DFT results

formula  space group  case  theory  remark  volume [Å³/atom]  measured
tetragonal PbGe9  I-4m2, No. 119  -0.5% biaxial strain parallel to (100)  r2SCAN  -  24  -
TaCu2  Fd-3m  -  MACE-MPA-0 (machine-learned potential)  -  14  -
monoclinic Cd2Pt6Si  C2/m, No. 12  -  r2SCAN  -  17  -
trigonal MgZn2O3  P3m1, No. 156  -  LDA  -  11  -
NiAs-type NbS  -  -  optB88-vdW  -  16  volume = 15.42 Å³/atom (diffraction)
Ge6SSe2Te3  C2/m  -  PET-OMat-S (machine-learned potential)  -  24  -
trigonal InGa5P2Sb4  P3m1, No. 156  -  r2SCAN  -  27  -
orthorhombic PdSn  -  +0.8% axial strain in the [010] direction  PBEsol  -  19  unstrained PdSn (Pnma): volume = 18.74 Å³/atom (diffraction)
hexagonal CsZnP  P-6m2, No. 187  -2.4% axial strain in the [1-100] direction  r2SCAN  -  28  -
orthorhombic TiAlO3  Pnma, No. 62  -  PBEsol  -  9  -
orthorhombic YCu2BiO2Se2  Cmm2, No. 35  under 5 GPa pressure  PBEsol  -  16  -
rhombohedral Sb3S4  R-3m, No. 166  -  optB88-vdW  -  25  -
rhombohedral Si7C6Ge  R3m, No. 160  under 1 GPa pressure  GFN1-xTB (tight binding)  -  13  -
CaInAlSe4  I-4  -  SevenNet-l3i5+D3(BJ) (machine-learned potential)  -  28  -
cubic Ti3Te  Pm-3n, No. 223  -1% axial strain in the [001] direction  MS-PBEl  -  17  -
rhombohedral Cu7S5SeTe  R3m, No. 160  -  r2SCAN  -  19  -
YRu3B2  P6/mmm  -  PBEsol  -  13  volume = 13.13 Å³/atom (diffraction)
trigonal BaTiRuO6  P-31m, No. 162  under 4.5 GPa pressure  r2SCAN  -  14  -
tetragonal Tb12Fe2Cd3  I4/mmm, No. 139  -  PBE  -  27  -
InGa2AlSb4  Fmm2  -  LDA  -  29  -
monoclinic Ta2NbVC3  Cm, No. 8  -  r2SCAN  -  12  -
La3TaSe7  Cmcm  -  r2SCAN  -  28  -
CdSc2SnO6  R3  -  r2SCAN  -  12  -
tetragonal EuSi2  I41/amd, No. 141  -  PBEsol  -  20  EuSi2 (P6/mmm): volume = 21.24 Å³/atom (diffraction)
GaAl3N2P2  P3m1  -0.75% biaxial strain in the (11-20) plane  MACE-MPA-0 (machine-learned potential)  -  15  -
orthorhombic IrGa2O6  Pnnm, No. 58  -  PBEsol  -  11  -
rhombohedral CoPd3Pt3  R3m, No. 160  -  r2SCAN  -  15  -
triclinic KGaBr6  P1, No. 1  -3% axial strain in the [001] direction  r2SCAN  -  38  -
triclinic In5SnBi2AsTe  P1, No. 1  -  PBEsol  -  35  -
hexagonal CeZnIn  P63/mmc, No. 194  +1.5% biaxial strain parallel to (11-20)  r2SCAN  doubtful: it relaxed to a cell whose proportions differ from the given one's by over 8%  25  -
Co3Ni5  Pmm2  -  HSE06  -  12  -
rhombohedral Sc4AgNi2Mg  R-3m, No. 166  -  PBEsol  -  18  -